Computed values

With TPSS, we obtain for ordered InP$_{0.25}$As$_{0.75}$ [Pm] an energy of formation of -0.20 eV/atom.
Calculations on Hf3Ta3Al6C10 [P3m1] (at 10 GPa) with rSCAN yield a density of states within about 0.4 eV of the Fermi level of 0.178 states/eV per atom.
With MACE-MPA-0 (machine-learned potential), we obtain for Ba2ZrTiO6 [Pmm2] a volume of 14.5 Å³/atom.
With PBE, we obtain for a 2D slab of TiSSe (in the SnSSe lattice) (remark: doubtful) an electron affinity of 5.40 eV.
Calculations on Pt2Si [I4/mmm] (+2.4% biaxial strain in the (110) plane) with PBEsol (remark: without LO-TO splitting) yield a top optical phonon of 316 cm-1.
With PBE+D3(BJ), we obtain for Ge$_2$SiN$_4$ [Cc] (at 8 GPa) a computed smallest direct gap of 3.072 eV.
With PBE+D3(BJ), we obtain for ordered AgGa$_{0.5}$Al$_{0.5}$O$_2$ [C2/m] (at 15 GPa) a hole mass (harmonic mean over directions) of 1.094 m_e.
Calculations on PtPdSi$_2$ [P2$_1$/m] with PBE yield a volume of 15.2 Å³/atom.
With PBEsol, we obtain for ordered Sn$_{0.5}$Si$_{0.125}$Ge$_{0.375}$ [Cm] (biaxially strained by +3% in the (001) plane, cell otherwise fixed) a density of states within about 0.2 eV of the Fermi level of 0.124 states/eV per atom, an energy relative to the unstrained cell of 17.72 meV/atom and a mean in-plane stress, positive in tension of 3.296 GPa.
With GW (G₀W₀@PBE), we obtain for lanthanum tantalate (LaTaO$_4$) [P2/c] a computed band gap of 5.71 eV.
With GLLB-SC, we obtain for ordered Al$_{0.5}$Ga$_{0.5}$P$_{0.75}$As$_{0.25}$ [Pm] a computed band gap of 2.08 eV.
Calculations on InGa$_3$Al$_2$As$_6$ [Cm] with r2SCAN yield a mean electron mass of 0.09 m_e.
With PBE+SOC, we obtain for cubic perovskite barium stannate (uniaxial strain ∥ [001]: -1.5%) (remark: doubtful) a hole mass (harmonic mean over directions) of 0.975 m_e.
With PBE+D3(BJ), we obtain for TiPt$_2$Se$_6$ [P-3m1] a lattice constant a of 3.688 Å, a lattice constant c of 15.66 Å, a density of 8.209 g/cm³ and a mean distance to the nearest neighbour of 2.534 Å.
In the lab, unstrained MgO (Fm-3m) shows a volume of 9.34 Å³/atom (296 K, diffraction). With rigid-ion Morse (force field), we obtain for h-BN-type magnesium oxide (uniaxial strain ∥ [0001]: +2.25%) a volume of 11.4 Å³/atom.
As measured, GeO2 (tetragonal, P42/mnm) has a bulk modulus of 259 GPa. Calculations on pyrite-type germanium dioxide with PBEsol yield a bulk modulus of 257 GPa.
With HSE06@PBE, we obtain for ordered WS$_{0.75}$Se$_{1.25}$ [P3m1] (biaxially strained by +2% in the (0001) plane, cell otherwise fixed) a computed smallest direct gap of 1.136 eV.
With SevenNet-0 (machine-learned potential), we obtain for GaY$_2$BN$_4$ [Pm] a volume of 12.2 Å³/atom.
Calculations on W3MoSe2Te6 [Pm] (-4.5% biaxial strain in the (001) plane) with rev-vdW-DF2 yield a density of states within about 0.4 eV of the Fermi level of 0.317 states/eV per atom, an energy relative to the unstrained cell of 60.49 meV/atom and a mean in-plane stress, positive in tension of -9.194 GPa.
With PBEsol, we obtain for MnCoGeSi [P2$_1$] (biaxially strained by +2% in the (001) plane, cell otherwise fixed) a mean distance to the nearest neighbour of 2.345 Å.
Experimentally, unstrained MoCo2B4 (Immm) has a volume of 8.34 Å³/atom (diffraction). With PBEsol, we obtain for MoCo$_2$B$_4$ [Immm] (-1.5% biaxial strain parallel to (010)) a volume of 7.9 Å³/atom.
With PBE, we obtain for MnCuZnAl [P4mm] ([100]–[001] shear strain: +1.12%) a density of states within about 0.4 eV of the Fermi level of 0.455 states/eV per atom, a spin polarisation near the Fermi level of -20.70 %, a largest spin moment on one atom of 2.818 μB, an energy relative to the unstrained cell of 0.500 meV/atom and a shear stress of 1.075 GPa.
When Sn3N4 (Fd-3m) is measured, the band gap is 1.55 eV (γ, spinel). Calculations on spinel Sn3N4 [Fd-3m] with PBEsol yield a computed band gap of 0.18 eV.
In experiments on CdGeAs2 (chalcopyrite, I-42d), the Debye temperature is 241 K (calorimetric, 0 K value, low-temperature specific heat). Calculations on cadmium germanium arsenide (CdGeAs$_2$) [Aem2] with PET-OMAD-S (machine-learned potential) yield a transverse speed of sound in a polycrystal of 2.065 km/s and an elastic Debye temperature of 234.8 K.
Measurements on unstrained GaAs (sphalerite, F-43m) find a band gap of 1.43 eV (at Γ). With GW (G₀W₀@PBE), we obtain for zinc-blende gallium arsenide [F-43m] (uniaxial [111] strain of +2%, laterally clamped) a computed smallest direct gap of 0.756 eV.
With BLYP, we obtain for VNbS$_4$ [Pmma] a density of states within about 0.4 eV of the Fermi level of 0.584 states/eV per atom.
Calculations on a 2D slab of ordered In$_{0.5}$Ga$_{0.5}$S$_{0.5}$Se$_{0.5}$ (biaxially strained in plane by -1%) with r2SCAN yield a mean electron mass of 0.22 m_e.
Calculations on NbSn$_2$Te$_6$ [C2/m] with PBEsol yield a density of 6.910 g/cm³, a mean distance to the nearest neighbour of 2.856 Å, a lattice constant a of 22.46 Å, a lattice constant b of 3.804 Å, a lattice constant c of 6.176 Å and a β of the conventional cell of 93.36 °.
When Zn0.75Mg0.25S (alloy, P63mc) is measured, the band gap is 3.95 eV (film, 300 K, optical transmission). With PBE, we obtain for MgZn3S4 [P3m1] (-3.6% uniaxial strain along [0001], other dimensions held) a computed smallest direct gap of 2.512 eV.
With r2SCAN, we obtain for AuGaO$_2$ [P4/mmm] a computed band gap of 0.00 eV.
With SevenNet-l3i5 (machine-learned potential), we obtain for ordered In$_{0.5}$Ga$_{0.5}$Sb [P3m1] an energy of formation of -0.11 eV/atom.
Calculations on Na4SeSO8 [F222] (-1.2% [100] uniaxial strain) with PBEsol yield an energy relative to the unstrained cell of 0.368 meV/atom and a uniaxial stress, positive in tension of -0.743 GPa.